DFT results

1. Cu2B2S2TeSe in C2: HSE06 theoretical band gap 2.18 eV
2. monoclinic Pd8Fe2Sb (110) in #12, 7.6 Å thick: HSE06 theoretical band gap 0.00 eV
3. orthorhombic SrBaSi3 in #38: HSE12s theoretical band gap 0.00 eV
4. Sc6GeSe2S3 in C2/m, (010) surface, 16.8 Å film: HSE06 theoretical band gap 0.00 eV
5. trigonal Zn2MgO3 (11-20) in #164, 9.0 Å thick: HISS theoretical band gap 3.14 eV; vs measured: Zn2MgO3 (alloy, P63mc): band gap = 3.99 eV (film, optical transmission)
6. NaAgIn2Te4 in I-42m, (100) surface, 16.0 Å film: PBEsol theoretical band gap 0.30 eV
7. rhombohedral AlCu2Ba (10-10) in #166, 7.4 Å thick: HSE06 theoretical band gap 0.00 eV
8. rhombohedral Sn5Pt2 (10-11) in #166, 11.7 Å thick: r²SCAN theoretical band gap 0.00 eV
9. tetragonal Sc2MgGe2 (101) in #127, 12.0 Å thick: N12 theoretical band gap 0.00 eV
10. orthorhombic Pt2IrRh in #22: HSE06 theoretical band gap 0.00 eV
11. monoclinic W4S6TeSe in #6: DD-r2SCANH theoretical band gap 1.29 eV
12. tetragonal SnMgNa2Se4 (100) in #82, 17.2 Å thick: HISS theoretical band gap 2.84 eV